{"formula": "Li2O", "sg": "Pn-3m", "case": "at 2 GPa", "xc": "PET-OMat-S (machine-learned potential)", "lowest optical phonon frequency at Γ (imaginary shown as negative) [cm^-1]": -182.9}
{"formula": "Ge2BiSbS5", "sg": "R3m, no. 160", "xc": "r2SCAN+rVV10", "remark": "doubtful: the gap is so narrow that the bands may be crossed or inverted", "calculated smallest direct gap [eV]": 0.195}
{"formula": "MgAl2HfO6", "sg": "R32", "xc": "HSE06", "calculated smallest direct gap [eV]": 5.446}
{"formula": "Y2TaNbO8", "sg": "C2, no. 5", "case": "-1.5% axial strain in the [001] direction", "xc": "HSE06", "calculated electronic band gap [eV]": 5.25}
{"formula": "cotunnite (PbCl2)", "sg": "Pnma", "case": "-1.6% uniaxial strain along [100]", "expt.": "PbCl2 (Pnma): band gap = 4.86 eV (probably a direct gap, at an unstated temperature, from optical spectra, on microcrystals embedded in NaCl)", "xc": "HSE06@PBE", "calculated smallest direct gap [eV]": 4.998}
{"formula": "InGa5N6", "sg": "Cm, no. 8", "xc": "rev-vdW-DF2", "remark": "doubtful: it includes the strain energy of another functional's geometry", "formation enthalpy [eV atom⁻¹]": -0.41}
{"formula": "Hf4NbN5", "sg": "I4/mmm, no. 139", "xc": "LDA", "atomic volume [Å³ per atom]": 11.0}
{"formula": "ScAlB2N4", "sg": "P3m1, no. 156", "xc": "PBE+D3(BJ)", "near-Fermi-level density of states (DOS, window half-width ≈ 0.2 eV) [states/eV per atom]": 0.442}